At the r²SCAN level, CrCu₃Te₃Se (R3m) shows a volume of 25 Å³/atom. At the TPSSh level, SrRuTeO₆ (P312) shows a volume of 14 Å³/atom. According to HISS, Ca₂Co₂BSi (C2/m) has a volume of 17 Å³/atom. At the GGA-PBEsol level, Li2PdAl (F-43m) shows a volume of 14 Å³/atom. Measurements on it find a volume of 13.72 Å³/atom (diffraction). According to PET-MAD-S 1.6 (machine-learned potential), LaGa₆Si (P4/mmm) has a volume of 20 Å³/atom. At the HSEsol level, LaPdIn₂Si (Imm2) shows a volume of 21 Å³/atom. According to MACE-MPA-0 (machine-learned potential), Hf3C2N (P-3m1) has a volume of 12 Å³/atom. At the HSE level, Sc2Ni2Ge (Immm) shows a volume of 16 Å³/atom. At the GGA-PBEsol level, LiFePb2O6 (R3) shows a volume of 11 Å³/atom. At the MACE-MPA-0 (machine-learned potential) level, Pb₄SiGe₃ (R3m) shows a volume of 32 Å³/atom. According to OFR2, SrCu2Si (P63/mmc) has a volume of 19 Å³/atom. At the PET-MAD-S 1.6 (machine-learned potential) level, In6PSb2As3 (C2) shows a volume of 30 Å³/atom. At the BEEF-vdW level, CaLaPt (Cmcm) shows a volume of 32 Å³/atom. According to MACE-MPA-0 (machine-learned potential), PtNi₂Cu₃ (P-6m2) has a volume of 13 Å³/atom. At the GGA-PBEsol level, Ag2ZnSiO4 (Pc) (-3% biaxial strain in the (001) plane) shows a volume of 12 Å³/atom. As measured, unstrained Ag2ZnSiO4 (Pc) has a volume of 12.98 Å³/atom (diffraction). According to GGA-PBEsol, Cs₃BrI₂ (P-3m1) has a volume of 53 Å³/atom. According to SCAN+rVV10, α-HgS (uniaxial [0001] strain of +0.75%) has a volume of 25 Å³/atom. Measurements on unstrained HgS (P3221) find a volume of 23.55 Å³/atom (diffraction). At the r²SCAN level, In₂Ga₂P₃Sb (Amm2) shows a volume of 25 Å³/atom. According to SevenNet-0 (machine-learned potential), SrCa3O8 (P2) has a volume of 14 Å³/atom. According to HSE, Sc2GaAl2N5 (R3m) has a volume of 10 Å³/atom. At the GGA-PBEsol level, CsCdCl₂Br (P4/mmm) shows a volume of 30 Å³/atom. According to GGA-PBEsol, In₄Al₂As₃Sb₃ (P3m1) has a volume of 29 Å³/atom. At the GGA-PBEsol level, Zn₂STe (R3m) shows a volume of 23 Å³/atom. According to GGA-PBEsol, Zr6PdSi2 (P-62m) has a volume of 19 Å³/atom. At the GGA-PBEsol level, Ti2Ru3Bi2 (R3m) shows a volume of 17 Å³/atom. According to HSE, TaW₂Mo (Immm) (at a pressure of 16 GPa) has a volume of 15 Å³/atom. At the r²SCAN level, AlSb (P4₂/mnm) shows a volume of 31 Å³/atom. As measured, AlSb (F-43m) has a volume of 28.86 Å³/atom (diffraction). At the vdW-DF3-opt2 level, NaLiZnGeSe4 (Pc) shows a volume of 26 Å³/atom. At the r²SCAN level, Rb₂TeS₂F₄ (C2/m) shows a volume of 23 Å³/atom. According to GGA-PBEsol, BeZnTeSe (Cc) has a volume of 22 Å³/atom. At the SCAN level, LiCa₄P₃N₆ (Im-3m) shows a volume of 15 Å³/atom. According to r2SCAN+D3(BJ)-ATM, SrAg2GaSn (C2) has a volume of 23 Å³/atom.